Simulation summary

DFT (r2SCAN) run on rhombohedral GaPd₂RhSc₄ in R-3m, No. 166, Ag dopant on a Pd site, 1 of 8 replaced finished: lattice constant a = 4.661 Å, lattice constant c = 22.87 Å, mean distance from the doped site to its 14 nearest neighbours = 3.065 Å, change in volume per atom = 0.657 %
DFT (PBEsol) run on rhombohedral Co₃NiPt₃ in R3m, No. 160 finished: lattice constant a = 2.645 Å, lattice constant c = 44.23 Å, density = 15.25 g/cm³, mean distance to the nearest neighbour = 2.528 Å, shortest distance between two atoms = 2.418 Å
DFT (r2SCAN) run on triclinic Al₄As₃In₂Sb₃ in P1, No. 1, P dopant on an As site (next to 3 Al and 1 In), 1 of 6 replaced finished: lattice constant a = 4.269 Å, lattice constant b = 7.404 Å, lattice constant c = 11.30 Å, mean distance from the doped site to its 4 nearest neighbours = 2.503 Å, change in volume per atom = -0.898 %
DFT (r2SCAN) run on distorted 1T-NbTe₂ finished: lattice constant a = 15.10 Å, lattice constant b = 3.694 Å, lattice constant c = 9.638 Å [observed: a = 19.39, b = 3.642, c = 9.375 Å (distorted 1T (1T') monoclinic, 300 K, X-ray diffraction, on the paper's own axes)]
hybrid DFT (HSE06) run on ordered inverse spinel Mg₂O₄Ti, Mn dopant on a Ti site, 1 of 4 replaced finished: lattice constant a = 5.949 Å, lattice constant c = 8.355 Å, mean distance from the doped site to its 6 nearest neighbours = 1.914 Å, change in volume per atom = -1.079 %
DFT (r2SCAN) run on tetragonal AgAl₅Ni₄ in P4/mmm, No. 123 finished: lattice constant a = 2.881 Å, lattice constant c = 15.19 Å
DFT (r2SCAN) run on cubic CrMnNb₂ in Fm-3m, No. 225 finished: lattice constant a = 6.131 Å
DFT (PBEsol) run on rhombohedral Au₅MnY₃ in R-3, No. 148, Cu dopant on an Au site (8-fold site), 1 of 20 replaced finished: lattice constant a = 8.410 Å, lattice constant c = 17.87 Å, mean distance from the doped site to its 2 nearest neighbours = 2.691 Å, change in volume per atom = -0.383 %
DFT (r2SCAN) run on CaGeO₃ perovskite in Pnma, No. 62, H dopant on an O site (5-fold site), 8.33% H substitution finished: lattice constant a = 5.318 Å, lattice constant b = 7.570 Å, lattice constant c = 5.283 Å, mean distance from the doped site to its 2 nearest neighbours = 1.900 Å, change in volume per atom = 2.675 %
DFT (r2SCAN) run on orthorhombic AuPd₄W in Pmmm, No. 47, Li dopant on a Pd site (next to 4 Au, 7 Pd and 1 W), 1 of 24 replaced finished: lattice constant a = 2.791 Å, lattice constant b = 3.959 Å, lattice constant c = 8.280 Å, mean distance from the doped site to its 12 nearest neighbours = 2.787 Å, change in volume per atom = -0.303 %
DFT (r2SCAN) run on orthorhombic Cd₃Hg₂S₄Se in F222, No. 22, Zn dopant on a Cd site (site 2 of 2), 1 of 9 replaced finished: lattice constant a = 5.913 Å, lattice constant b = 5.914 Å, lattice constant c = 29.57 Å, mean distance from the doped site to its 4 nearest neighbours = 2.358 Å, change in volume per atom = -1.712 %
DFT (r2SCAN) run on cubic CaCu₄In in F-43m, No. 216, Zr dopant on a Ca site, 1 of 4 replaced finished: lattice constant a = 7.143 Å, mean distance from the doped site to its 16 nearest neighbours = 2.955 Å, change in volume per atom = -1.815 %
DFT (PBEsol) run on monoclinic BaCdSe₄Ti in P2₁/m, No. 11 finished: lattice constant a = 6.271 Å, lattice constant b = 7.275 Å, lattice constant c = 8.748 Å, density = 5.284 g/cm³, mean distance to the nearest neighbour = 2.534 Å, β of the conventional cell = 104.9 °
DFT (r2SCAN) run on BaMgAu in P-6m2 finished: lattice constant a = 4.769 Å, lattice constant c = 4.796 Å
DFT (r2SCAN) run on trigonal CdTe₂Zn in P3m1, No. 156, Ag dopant on a Zn site, 1 of 9 replaced finished: lattice constant a = 4.464 Å, lattice constant c = 7.403 Å, mean distance from the doped site to its 4 nearest neighbours = 2.785 Å, change in volume per atom = 0.310 %
DFT (PBEsol) run on Sc2Co3Ga in R-3m finished: lattice constant a = 4.970 Å, lattice constant c = 11.46 Å
hybrid DFT (HSE06) run on monoclinic BaCuScSe₃ in P2₁/m, No. 11 finished: lattice constant a = 8.492 Å, lattice constant b = 4.056 Å, lattice constant c = 9.151 Å, density = 5.324 g/cm³, mean distance to the nearest neighbour = 2.685 Å, β of the conventional cell = 107.2 °
DFT (PBEsol) run on BiLu₂O₂, (101)-oriented slab, roughly 7 angstroms thick, using the ordered phase's crystallographic axes finished: lattice constant a = 3.766 Å, lattice constant b = 13.64 Å, mean distance to the nearest neighbour = 2.322 Å, height between the outermost atoms = 5.766 Å
DFT (r2SCAN) run on rhombohedral Ba₈Pt₃S in R-3m, No. 166, Sr dopant on a Ba site (next to 2 Pt and 1 S), 3.12% Sr substitution finished: lattice constant a = 9.189 Å, lattice constant c = 22.77 Å, mean distance from the doped site to its 3 nearest neighbours = 3.061 Å, change in volume per atom = -0.641 %
DFT (r2SCAN) run on wurtzite InP in P6₃mc, No. 186, Sb dopant on a P site, 25% Sb substitution finished: lattice constant a = 4.277 Å, lattice constant c = 7.060 Å, mean distance from the doped site to its 4 nearest neighbours = 2.758 Å, change in volume per atom = 8.531 %
DFT (r2SCAN) run on Sn4Ge3Si9 in Pm finished: lattice constant a = 7.077 Å, lattice constant b = 4.077 Å, lattice constant c = 13.46 Å
DFT (PBEsol) run on orthorhombic CoFe₅Hf₆ in Immm, No. 71 finished: lattice constant a = 4.393 Å, lattice constant b = 6.187 Å, lattice constant c = 13.17 Å, density = 13.07 g/cm³, mean distance to the nearest neighbour = 2.678 Å, shortest distance between two atoms = 2.675 Å
DFT (r2SCAN) run on tetragonal AsBGa₂P₂ in I-4m2, No. 119 finished: lattice constant a = 3.654 Å, lattice constant c = 16.07 Å, density = 4.444 g/cm³, mean distance to the nearest neighbour = 2.228 Å, mean distance from As to its 4 nearest neighbours = 2.375 Å
DFT (PBEsol) run on monoclinic Co₃Ni₄Pd in Pm, No. 6, Al dopant on a Co site (next to 6 Co, 5 Ni and 1 Pd), 1 of 12 replaced finished: lattice constant a = 4.324 Å, lattice constant b = 2.520 Å, lattice constant c = 8.140 Å, mean distance from the doped site to its 12 nearest neighbours = 2.538 Å, change in volume per atom = 0.599 %